DFT results

According to PET-OMat-S (machine-learned potential), NbGe3 in Pm-3n has a bulk modulus of 113 GPa. At the r²SCAN+rVV10 level, ordered W0.5Mo0.5Se2 in P-3m1 shows a calculated energy band gap of 0.97 eV. Experiment gives W0.5Mo0.5Se2 (monolayer, P63/mmc) an optical gap of 1.65 eV (monolayer, 12 K, photoluminescence). According to PET-OMAD-S (machine-learned potential), ordered GaTe0.6S0.4 in I4/mmm has a ΔEf of -0.27 eV per atom. At the PBEsol level, Pb3ZrNb2O9 in P4mm ([001] axis strained uniaxially by -0.8%) shows an a of 4.088 angstrom, a c of 12.20 angstrom, a crystallographic density Dx of 8.496 g/cc, a mean nearest-neighbour (NN) spacing of 2.142 angstrom, a d_min(O–first shell) of 1.954 angstrom and a longest O bond length in the first coordination shell of 2.155 angstrom.